DFT results

TmPt3 [Pm-3m]; r2SCAN+D3 (remark: 4f moments left out); magnetic moment: 0.00 μB/atom
xenotime HoPO4; r2SCAN, at 300 K with vibrations; volume: 11.8 Å³/atom [experimental value: volume 11.86 Å³/atom (diffraction)]
EuO [Fm-3m]; BEEF-vdW; isotropic shear modulus: 59.1 GPa; isotropic Young's modulus: 146 GPa; isotropic Poisson's ratio: 0.231; elastic constant C11: 183 GPa; elastic constant C12: 44.0 GPa; elastic constant C13: 44.0 GPa [experimental value: C11 192 GPa (78 K), C12 42 GPa (ultrasonic velocity)]
monoclinic CrS; GGA-PBEsol; spin moment of Cr: 1.84 μB [experimental value: ordered moment 3.4 μB (monoclinic, for Cr, neutron diffraction)]
mohite (SnCu2S3); optB86b-vdW (remark: without LO-TO splitting); highest zone-center phonon: 337 cm-1
orthorhombic VCuLiO4; RPBE (remark: it relaxed far from the starting structure); volume: 13.3 Å³/atom [experimental value: volume 10.29 Å³/atom (diffraction)]
MgBa3Sb2O9 [P63/mmc]; PBE0; calculated least direct gap: 5.68 eV
La2S3 [Pnma]; vdW-DF2; volume: 27.1 Å³/atom [experimental value: volume 25.78 Å³/atom (diffraction)]
211 MAX phase AlTa2C; BLYP (remark: the same as without the splitting, since it is a metal in BLYP); highest phonon at Γ with LO-TO splitting: 617 cm⁻¹
roquesite (InCuS2); vdW-DF3-opt2; formation energy: -0.53 eV/atom [experimental value: formation enthalpy -221.7 kJ/mol]
Bi4CsTe6 [C2/m]; GGA-PBE; lattice constant a: 52.762 Å; lattice constant b: 4.461 Å; lattice constant c: 14.731 Å; cell angle β: 100.66 degrees [experimental value: a = 51.92, b = 4.402, c = 14.512 Å (single crystal, 293 K, single-crystal X-ray diffraction, on the paper's own axes)]
cubic PbCsCl3 [Pm-3m]; r2SCAN+D4; isotropic shear modulus: 10.7 GPa; isotropic Young's modulus: 28.1 GPa; isotropic Poisson's ratio: 0.315; elastic constant C11: 59.4 GPa; elastic constant C12: 8.3 GPa; elastic constant C13: 8.3 GPa [experimental value: shear modulus 5.67 GPa (cubic perovskite, single crystal, 323 K, isotropic Hill average from single-crystal elastic constants, ultrasonic pulse), Poisson's ratio 0.373 (cubic perovskite, 323 K, Hill average of single-crystal constants, pulse ultrasonic elastic constants)]
CaCl2-type CaBr2 [Pnnm]; r2SCAN+rVV10; lattice constant a: 6.497 Å; lattice constant b: 6.896 Å; lattice constant c: 4.299 Å [experimental value: a = 6.584, b = 6.871, c = 4.342 Å (diffraction, on the paper's own axes)]
AlB2-type HfB2 [P6/mmm]; HSE06+D3; elastic constant C33: 510 GPa; elastic constant C44: 306 GPa; elastic constant C66: 310 GPa
In3Pd2 [P-3m1]; r2SCAN0; lattice constant a: 4.537 Å; lattice constant c: 5.510 Å [experimental value: a = 4.52, c = 5.49 Å (D5_13)]
Mo2N [I41/amd]; vdW-DF3-opt2; elastic constant C33: 404 GPa; elastic constant C44: 56.1 GPa; elastic constant C66: 153 GPa